Formula & Space group & Case & Method & Calculated E_g^dir [eV] & experiment \\
\hline
As2S3 & - & two-dimensional (2D) nanosheet & HSE06@PBE & 3.138 & - \\
ordered Sn0.5Si0.5O2 & P2, no. 3 & +0.8% biaxial strain in the (100) plane & HSE06 hybrid DFT & 4.004 & - \\
SbTaF8 & P2/m & - & r2SCAN meta-GGA & 2.884 & - \\
MgO & - & +1.2% biaxial strain in the (001) plane & GW (G₀W₀@PBEsol) & 6.711 & unstrained MgO (Fm-3m): band gap 7.8 eV (direct) \\
ordered Sn0.375Ge0.625Se0.875Te0.125 & Pm, no. 6 & +1.8% shear strain between [100] and [010] & MS2 & 0.637 & - \\
CdY2Se4 & P3m1, no. 156 & at 1.5 GPa & DFT-LDA & 0.441 & - \\
ZnCdHfGeO6 & R3 & +2.25% biaxial strain in the (0001) plane, other dimensions held & HSE06 hybrid DFT & 3.667 & - \\
B1 RbBr & - & at 2 GPa & HSE06@PBE & 5.663 & RbBr (Fm-3m) at ambient pressure: band gap 7.2 eV \\
MgGeO2 & P4mm, no. 99 & - & DFT (PBEsol) & 2.094 & - \\
3C-SiC & F-43m & +2% biaxial strain in the (111) plane, other dimensions held & GFN1-xTB (tight binding) & 3.712 & unstrained SiC (cubic, F-43m): smallest direct gap 6.0 eV (300 K) \\
B4N3As & P-6m2, no. 187 & - & r2SCAN+D3(BJ) & 0.224 & - \\
Cd4S3Se & Amm2 & +3% uniaxial strain along [010] & DFT-LDA & 0.467 & - \\
TiZrO4 & P-4m2 & - & r2SCAN meta-GGA & 2.831 & TiZrO4 (alloy, Pbcn): band gap 3.65 eV (diffuse reflectance at room temperature) \\
ordered Al0.75In0.25P & P-43m, no. 215 & - & HSE06@PBE & 2.414 & - \\
Al3P2As & P3m1 & +1% uniaxial strain along [0001] & GW (G₀W₀@PBE) & 2.687 & - \\
ordered Ga0.25Al0.75As0.25Sb0.75 & Cm, no. 8 & - & GW (G₀W₀@PBE) & 1.150 & - \\